DFT results

formula  space group  case  functional  result  lab value
TiMo2CN2  Cm  -  HSE  ΔEf -0.81 eV/atom  -
NaBO2  Cmc21  -3% uniaxial strain along [010]  HSE  atomic volume 13.2 A^3/atom  unstrained NaBO2 (R-3c): volume 11.08 Å³/atom (diffraction)